DFT results

Compound; Symmetry; Case; Theory; Remark; Result; observed
SrSiN₂; P2₁/c; -; r²SCAN; -; cell volume per atom 13.8 Å³ per atom; volume = 13.71 Å³/atom (150 K, diffraction)
α-Mg₂SiO₄; -; (110) facet, terminated by 2 O, with SiO beneath, from the bulk band edges; r²SCAN; -; ionization energy 8.37 eV; -
spinel Mg₂GeO₄; -; (110) facet, terminated by a half layer of MgO₂, with MgGeO₂ beneath, from the bulk band edges; r²SCAN; -; ionization energy 7.90 eV; -
Sn2O3; R-3; F on O's site; DD-RSH-CAM; further charges may be stable; "trap level Et − Ev (+1/−1) 2.47 eV; trap depth Ec − Et (+1/−1) 1.42 eV"; -
LiCu2Al; P4/mmm; -; r²SCAN; -; "minimum Cu–Al interatomic distance 2.53 angstrom; minimum Li–Cu interatomic distance 2.53 angstrom"; -
Gd₂NiO₄; I4/mmm; (101) facet, NiO-terminated, with O beneath and, on the other side, O-terminated, with Gd beneath; r2SCAN+U; -; average of the principal surface stresses (mean of both faces, tension positive) 0.2 N/m; -
BeZnSn2As4; I-4; Sb on Sn's site, site 2d at 0 0.5 0.75; r2SCAN with HSE06 band edges; -; "trap level Et − Ev (+1/0) 0.89 eV; trap depth Ec − Et (+1/0) 0.26 eV"; -
Ti7TaC8; Fm-3m; dilute Zr solute; r²SCAN; it replaces Ta; "dissolution energy at saturation 0.56 eV; relaxation volume ΔV_rel 4.0 Å³ per solute atom"; -
Mn₀.₇₅V₁.₂₅O₅; Pmmn; configurationally random alloy; r2SCAN+rVV10; -; E_f -2.08 eV per atom; -
hexagonal diamond Si; P6₃/mmc; (0001) facet, Si-terminated, with Si beneath, from the bulk band edges; r²SCAN; -; ionization energy 4.72 eV; Si (Fd-3m): ionisation energy = 5.188 eV (single crystal)
Sc₄O; Cmce; (110) facet, terminated by a half layer of O, with 2 Sc beneath; r²SCAN; -; workfunction 3.36 eV; -
4H-SiC; -; nearest-neighbor Cl_C–P_Si pair; r²SCAN; Cl_C–P_Si(+4) may not be converged; trap level Et − Ev (+4/+3) -0.23 eV; -